Computed values

When CuAu-type In0.5Ga0.5P is calculated with HSE06@PBE, the calculated smallest direct gap is 1.463 eV. Measurements on In0.5Ga0.5P (alloy, F-43m) find a band gap of 1.9 eV (298 K, direct, random alloy (disordered Ga/In)). When Cd3HgSTe3 [Pmm2] is calculated with B3LYP, the calculated smallest direct gap is 1.192 eV. When NaLiBa2Sb2 [P-62m, #189] is calculated with HSE06@PBE, the calculated smallest direct gap is 1.389 eV. When GeC [P63/mmc, #194] is calculated with DFT-PBE, the calculated smallest direct gap is 0.580 eV. When WMoS2Se2 [P-6m2, #187] (-3% biaxial strain in the (0001) plane) is calculated with HSE06@PBE, the calculated smallest direct gap is 1.984 eV. When WMoS2Se2 (alloy, P63/mmc) is measured, the optical gap is 1.74 eV (nanostructure, UV-Vis absorbance). When Y3In5N8 [Cmm2] (+1.2% biaxial strain in the (001) plane) is calculated with HSE06@PBE, the calculated smallest direct gap is 1.904 eV. We ran DFT-HSE06 on 19H-SiC and found that its calculated smallest direct gap is 4.115 eV. As measured, SiC (3C, F-43m) has a smallest direct gap of 6.0 eV (298 K). We ran DFT-HSE06 on rutile SnO2 [P42/mnm] and found that its calculated smallest direct gap is 2.267 eV. In the lab, it shows a band gap of 3.5 eV (n-type electrode). We ran HSE06@PBE on SnO [Pmn21, #31] (+2.25% shear strain between [001] and [100]) and found that its calculated smallest direct gap is 2.555 eV. In the lab, unstrained SnO (P4/nmm) shows a smallest direct gap of 2.27 eV. When rutile GeO2 [P42/mnm] is calculated with DFT-r2SCAN, the calculated smallest direct gap is 1.775 eV. In experiments on it, the band gap is 4.68 eV (rutile, 10 K, optical absorption). When BaSrZr2O6 [Amm2, #38] (+1.12% shear strain between [100] and [010]) is calculated with HSE06@PBE, the calculated smallest direct gap is 5.426 eV. We ran DFT-PBEsol on CdZn3S2Te2 [Cmm2, #35] (+0.5% uniaxial strain along [001]) and found that its calculated smallest direct gap is 0.634 eV. We ran PW91 on an ultrathin sheet of InSbSe2Te and found that its calculated smallest direct gap is 1.155 eV. We ran GW (G0W0@PBE) on ordered Sn0.5Si0.5O2 [Pmn21, #31] (+1.5% biaxial strain in the (100) plane) and found that its calculated smallest direct gap is 3.711 eV. When alpha-MgCl2 [R-3m] (+1.2% biaxial strain in the (0001) plane) is calculated with GW (G0W0@PBE), the calculated smallest direct gap is 7.963 eV. Experimentally, unstrained MgCl2 (R-3m) has a band gap of 9.2 eV. We ran HSE06@PBE on alpha-Ga2O3 [R-3c, #167] (+2.4% uniaxial strain along [0001], other dimensions held) and found that its calculated smallest direct gap is 3.829 eV. When unstrained Ga2O3 (α (corundum), R-3c) is measured, the smallest direct gap is 5.3 eV. We ran GW (G0W0@PBE) on rhombohedral Bi2Se3 [R-3m, #166] and found that its calculated smallest direct gap is 0.404 eV. In the lab, it shows a band gap of 0.3 eV (quintuple-layer structure, ARPES). When Li2ClBr [P3m1] is calculated with optB88-vdW, the calculated smallest direct gap is 5.033 eV. We ran DFT-r2SCAN on HfWO5 [Pmn21, #31] and found that its calculated smallest direct gap is 1.211 eV. We ran DFT-PBEsol on Hg4Zn4S5Se3 [Cm] (+3% uniaxial strain along [100], other dimensions held) (remark: doubtful: the gap is so narrow that the bands may be crossed or inverted) and found that its calculated smallest direct gap is 0.102 eV. We ran DFT-PBEsol on ScTaO4 [Cmc21, #36] (at 10 GPa) and found that its calculated smallest direct gap is 3.864 eV. We ran TASK on LuScO2Br2 [P4mm, #99] (-3.6% biaxial strain in the (001) plane) and found that its calculated smallest direct gap is 5.039 eV. When ordered In1.5Al0.5O3 [R3, #146] is calculated with DFT (LDA), the calculated smallest direct gap is 1.579 eV. We ran PBEsol0 on Li2CuCl3 [P-3m1, #164] (at 3 GPa) and found that its calculated smallest direct gap is 5.515 eV.